With r2SCAN, we obtain for tetragonal barium metaniobate (BaNb2O6) in P4/m, tetragonal a cell volume per atom of 14.0 Å³ per atom. Experiment gives BaNb2O6 (P21/c) a volume of 13.86 Å³/atom (diffraction).

Calculations on Mn2Pd2Pt in Immm with r2SCAN yield a cell volume per atom of 14.8 Å³ per atom.

With r2SCAN, we obtain for monoclinic ZnScF5 in C2/c, monoclinic a cell volume per atom of 13.4 Å³ per atom.

Calculations on rhombohedral Ba6IrPd2Au in R3, rhombohedral with r2SCAN yield a cell volume per atom of 40.1 Å³ per atom.

With r2SCAN, we obtain for Au8AlSn2 in C2/m a cell volume per atom of 19.7 Å³ per atom.

Calculations on orthorhombic Y2Ir2Ag in Immm, orthorhombic with r2SCAN yield a cell volume per atom of 20.7 Å³ per atom.

With r2SCAN, we obtain for tetragonal Hf3Ir2Zn in P4/mmm, tetragonal a cell volume per atom of 17.5 Å³ per atom.

With r2SCAN+rVV10, we obtain for orthorhombic FeGeOSe in Pca2_1, orthorhombic a cell volume per atom of 18.2 Å³ per atom.

With r2SCAN, we obtain for tetragonal FeSn4 in P4/mmm, tetragonal a cell volume per atom of 24.2 Å³ per atom.

With r2SCAN, we obtain for cubic Fe2RuGe in F-43m, cubic a cell volume per atom of 12.6 Å³ per atom.

Calculations on triclinic C7H7N5O3 in P-1, triclinic with r2SCAN+rVV10 yield a cell volume per atom of 8.2 Å³ per atom. In experiments on it, the volume is 8.72 Å³/atom (295 K, diffraction).

Calculations on YMgPdGa in F-43m with r2SCAN yield a cell volume per atom of 19.5 Å³ per atom.

Calculations on trigonal YMgPt2Al2 in P-3m1, trigonal with r2SCAN yield a cell volume per atom of 18.2 Å³ per atom.

With r2SCAN+rVV10, we obtain for orthorhombic YTe2Se in Cmcm, orthorhombic a cell volume per atom of 27.8 Å³ per atom.

Calculations on K2Na2Sb2F10·3H2O in Cmcm with r2SCAN yield a cell volume per atom of 12.6 Å³ per atom. When K2Na2Sb2H6O3F10 (P21/m) is measured, the volume is 12.74 Å³/atom (diffraction).

With r2SCAN, we obtain for monoclinic NaPbPdO4 in C2/c, monoclinic a cell volume per atom of 14.1 Å³ per atom.

With r2SCAN, we obtain for monoclinic BaCeGeO5 in C2/c, monoclinic a cell volume per atom of 16.5 Å³ per atom.

Calculations on tetragonal La2Au3ZnSi4 in P-4m2, tetragonal with r2SCAN yield a cell volume per atom of 19.5 Å³ per atom.

Calculations on monoclinic Ba6P2TeBr3 in C2/m, monoclinic with r2SCAN+rVV10 yield a cell volume per atom of 37.5 Å³ per atom.

With r2SCAN, we obtain for tetragonal CaPt3P in P4mm, tetragonal a cell volume per atom of 17.5 Å³ per atom.

With r2SCAN, we obtain for AgAu2Zn6 in C2/m a cell volume per atom of 15.2 Å³ per atom.

Calculations on monoclinic MnFeTe4 in C2/m, monoclinic with r2SCAN+rVV10 yield a cell volume per atom of 25.5 Å³ per atom.

Calculations on SrPb3Se4 in I4/mmm with r2SCAN+rVV10 yield a cell volume per atom of 29.3 Å³ per atom.

Calculations on triclinic C7H5BrCl2O2 in P-1, triclinic with r2SCAN+rVV10 yield a cell volume per atom of 12.4 Å³ per atom.

Calculations on tetragonal BaCa3Zn4 in P4/mmm, tetragonal with r2SCAN yield a cell volume per atom of 26.8 Å³ per atom.

Calculations on orthorhombic TaCoB3 in Cmcm, orthorhombic with r2SCAN yield a cell volume per atom of 8.6 Å³ per atom.

With r2SCAN+rVV10, we obtain for monoclinic TlSbBr4 in C2/c, monoclinic a cell volume per atom of 33.6 Å³ per atom.

With r2SCAN+U, we obtain for orthorhombic CaAc3Mn4O12 in Amm2, orthorhombic a cell volume per atom of 12.1 Å³ per atom.

With r2SCAN, we obtain for V2CrPd6 in Fmmm a cell volume per atom of 14.6 Å³ per atom.

With r2SCAN+rVV10, we obtain for monoclinic Cs3Ta2S11 in P2_1/c, monoclinic a cell volume per atom of 29.0 Å³ per atom. Experiment gives it a volume of 29.27 Å³/atom (293 K, diffraction).

With r2SCAN, we obtain for monoclinic TiMoSi4 in C2/m, monoclinic a cell volume per atom of 13.7 Å³ per atom.

With r2SCAN, we obtain for Sr2Pd3AgSn4 in P-4m2 a cell volume per atom of 23.7 Å³ per atom.